DFT results

When Au3Cu4 [Imm2] is calculated with PET-OMAD-S (machine-learned potential), the compression modulus is 155 GPa.

When HfCrN2 [P-3m1] is calculated with MACE-MPA-0 (machine-learned potential), the compression modulus is 146 GPa.

When PdAs2O6 [#162] is calculated with PET-OMat-S (machine-learned potential), the compression modulus is 134 GPa.

When the chromium niobium nitride CrNbN2 [#166] is calculated with MACE-MPA-0 (machine-learned potential), the compression modulus is 276 GPa.

We ran r²SCAN on the tin silicide SnSi [#4] and found that its compression modulus is 54 GPa.

When InGa2N2Sb [#44] is calculated with PBEsol, the compression modulus is 93 GPa.

When Sn4SSe2Te [Pmmm] is calculated with PBEsol, the compression modulus is 55 GPa.

When Co3NiGe2Si2 [#6] is calculated with PET-OMat-S (machine-learned potential), the compression modulus is 164 GPa.

When Na2O (Fm-3m) is measured, the bulk modulus is 55.6 GPa (synchrotron powder X-ray diffraction in a diamond anvil cell). When Na2O [Fm-3m] is calculated with PBE, the compression modulus is 45 GPa.

When the rubidium hafnium oxide Rb2Hf2O5 [#123] is calculated with SevenNet-l3i5 (machine-learned potential), the compression modulus is 90 GPa.

When Mg3O2Se [#164] (using the Mg3O2S cell parameters) is calculated with SevenNet-0 (machine-learned potential), the compression modulus is 147 GPa.

When SnSi4C5 [#160] is calculated with PET-OMAD-S+D3(BJ) (machine-learned potential), the compression modulus is 199 GPa.

We ran PBE on NaBiTe2 [R-3m] and found that its compression modulus is 27 GPa.

When HfMoN2 [P-6m2] is calculated with PET-OMat-S (machine-learned potential), the compression modulus is 286 GPa.

Experiment gives BaO (Fm-3m) a bulk modulus of 75.4 GPa (rock salt, 298 K, adiabatic, Hill average of single-crystal constants, ultrasonic pulse). We ran rigid-ion Morse (force field) on rock-salt BaO [Fm-3m] and found that its compression modulus is 57 GPa.

When Al2PSb [#115] (using the Al2AsSb cell parameters) is calculated with PBEsol, the compression modulus is 52 GPa.

In experiments on MoSi2 (tetragonal, I4/mmm), the bulk modulus is 191.8 GPa (sample density 5.991 g/cm3, about 96% dense). When C40 MoSi2 is calculated with PBEsol, the compression modulus is 221 GPa.

When Sn5Se2Te3 [#166] is calculated with PET-OMat-S (machine-learned potential), the compression modulus is 40 GPa.

When RuNiCu [P3m1] is calculated with SevenNet-0 (machine-learned potential), the compression modulus is 163 GPa.

We ran PBEsol on the copper zinc oxide CuZnO2 [#156] and found that its compression modulus is 147 GPa.

When the iron cobalt boride FeCoB2 [#119] is calculated with PET-OMat-S (machine-learned potential), the compression modulus is 269 GPa.

Measurements on Ge (phase not stated) find a bulk modulus of 76.2 GPa (single crystal, 173 K, from single-crystal stiffnesses). We ran r²SCAN on hexagonal-diamond Ge and found that its compression modulus is 72 GPa.

We ran PET-OMat-S (machine-learned potential) on Cs4BiNbBr12 [R-3m] and found that its compression modulus is 4 GPa.

When Ag2Te (P21/c) is measured, the bulk modulus is 66.48 GPa (monoclinic beta-Ag2Te, powder, 300 K, high-pressure XRD). When beta-Ag2Te is calculated with PBEsol, the compression modulus is 71 GPa.

When Ge3Si3N8 [C2] is calculated with MACE-MPA-0 (machine-learned potential), the compression modulus is 210 GPa.

When the sodium magnesium lanthanum phosphide NaMg4LaP4 [#10] is calculated with PBEsol, the compression modulus is 58 GPa.

When the zirconium platinum germanide ZrPtGe [#216] is calculated with PBEsol, the compression modulus is 159 GPa.

When the hafnium zirconium nitride HfZrN2 [#123] is calculated with PET-MAD-S 1.6 (machine-learned potential), the compression modulus is 218 GPa.

When TeMoO6 [P4mm] is calculated with SevenNet-l3i5 (machine-learned potential), the compression modulus is 144 GPa.

We ran PBEsol on the cadmium zinc telluride CdZnTe2 [#156] and found that its compression modulus is 45 GPa.

When Cu3Au-type Cu3Pd is calculated with PBEsol, the compression modulus is 176 GPa.

When the scandium gallium nitride Sc4GaN5 [#166] is calculated with PBEsol, the compression modulus is 215 GPa.